Calculated properties

At the DFT-r2SCAN level, MgRhB (No. 180) shows a resistivity at 300 K with current parallel to a of 110 micro-ohm cm and a resistivity ρ_c at T = 300 K of 160 micro-ohm cm.
According to DFT-r2SCAN, LaPtGe2 (No. 63) has a resistivity at 300 K with current parallel to a of 22 micro-ohm cm, a ρ (I ∥ b) at 300 K of 61 micro-ohm cm and a resistivity ρ_c at T = 300 K of 25 micro-ohm cm.
According to DFT-r2SCAN, Y8C3NS4 (R-3m) has a resistivity at 300 K with current parallel to a of 23 micro-ohm cm and a resistivity ρ_c at T = 300 K of 25 micro-ohm cm.
At the DFT-r2SCAN level, Zr5C3As2 (No. 166) shows a resistivity at 300 K with current parallel to a of 25 micro-ohm cm and a resistivity ρ_c at T = 300 K of 150 micro-ohm cm.
At the DFT-PBEsol level, tetragonal MnCuAs (P4/nmm) shows a resistivity at 300 K with current parallel to a of 31 micro-ohm cm and a resistivity ρ_c at T = 300 K of 35 micro-ohm cm. Experiment gives MnCuAs (P4/nmm) a resistivity of 160 μΩ cm (film, in the basal plane, 300 K, dc transport).
At the DFT-r2SCAN level, NiAs-type titanium arsenide shows a resistivity at 300 K with current parallel to a of 48 micro-ohm cm and a resistivity ρ_c at T = 300 K of 21 micro-ohm cm.
According to DFT-r2SCAN, SmMgPd (P-62m) has a resistivity at 300 K with current parallel to a of 75 micro-ohm cm and a resistivity ρ_c at T = 300 K of 45 micro-ohm cm.
According to DFT-PBEsol, Mn4CoAl5 (No. 123) has a resistivity at 300 K with current parallel to a of 17 micro-ohm cm and a resistivity ρ_c at T = 300 K of 26 micro-ohm cm.
According to DFT-PBEsol, CoPd8 (No. 139) has a resistivity at 300 K with current parallel to a of 5.7 micro-ohm cm and a resistivity ρ_c at T = 300 K of 5.0 micro-ohm cm.
According to DFT-r2SCAN, LuNi2Al3 (P6/mmm) has a resistivity at 300 K with current parallel to a of 18 micro-ohm cm and a resistivity ρ_c at T = 300 K of 9.8 micro-ohm cm.
At the PBEsol + SOC level, ThPtIn (No. 189) shows a resistivity at 300 K with current parallel to a of 69 micro-ohm cm and a resistivity ρ_c at T = 300 K of 33 micro-ohm cm.
At the DFT-r2SCAN level, NdPdGa (No. 62) shows a resistivity at 300 K with current parallel to a of 67 micro-ohm cm, a ρ (I ∥ b) at 300 K of 60 micro-ohm cm and a resistivity ρ_c at T = 300 K of 96 micro-ohm cm.
At the PBEsol + SOC level, Y2Au (No. 62) shows a resistivity at 300 K with current parallel to a of 91 micro-ohm cm, a ρ (I ∥ b) at 300 K of 98 micro-ohm cm and a resistivity ρ_c at T = 300 K of 140 micro-ohm cm.
According to PBEsol + SOC, ZrCuSn2 (No. 129) has a resistivity at 300 K with current parallel to a of 26 micro-ohm cm and a resistivity ρ_c at T = 300 K of 46 micro-ohm cm.
According to PBEsol + SOC, Pt5HgP (No. 123) has a resistivity at 300 K with current parallel to a of 20 micro-ohm cm and a resistivity ρ_c at T = 300 K of 28 micro-ohm cm.
According to DFT-r2SCAN, BaPd5 (P6/mmm) has a resistivity at 300 K with current parallel to a of 31 micro-ohm cm and a resistivity ρ_c at T = 300 K of 22 micro-ohm cm.
According to PBEsol + SOC, SrPtGe3 (No. 107) has a resistivity at 300 K with current parallel to a of 20 micro-ohm cm and a resistivity ρ_c at T = 300 K of 27 micro-ohm cm.
According to PBEsol + SOC, Mg3RhAu2In3 (No. 189) has a resistivity at 300 K with current parallel to a of 15 micro-ohm cm and a resistivity ρ_c at T = 300 K of 29 micro-ohm cm.
At the DFT-r2SCAN level, PtAuAl4 (No. 123) shows a resistivity at 300 K with current parallel to a of 6.7 micro-ohm cm and a resistivity ρ_c at T = 300 K of 7.3 micro-ohm cm.
At the DFT-r2SCAN level, ScAu2 (No. 139) shows a resistivity at 300 K with current parallel to a of 9.6 micro-ohm cm and a resistivity ρ_c at T = 300 K of 11 micro-ohm cm.
According to DFT-r2SCAN, 1T-Nb2CS2 (P-3m1) has a resistivity at 300 K with current parallel to a of 62 micro-ohm cm and a resistivity ρ_c at T = 300 K of 1300 micro-ohm cm.
According to PBEsol + SOC, LaIrGe3 (I4mm) has a resistivity at 300 K with current parallel to a of 30 micro-ohm cm and a resistivity ρ_c at T = 300 K of 23 micro-ohm cm.
According to DFT-r2SCAN, Hf2GaSb3 (No. 115) has a resistivity at 300 K with current parallel to a of 21 micro-ohm cm and a resistivity ρ_c at T = 300 K of 110 micro-ohm cm.
At the PBEsol + SOC level, Sc3As2Te (No. 139) shows a resistivity at 300 K with current parallel to a of 20 micro-ohm cm and a resistivity ρ_c at T = 300 K of 22 micro-ohm cm.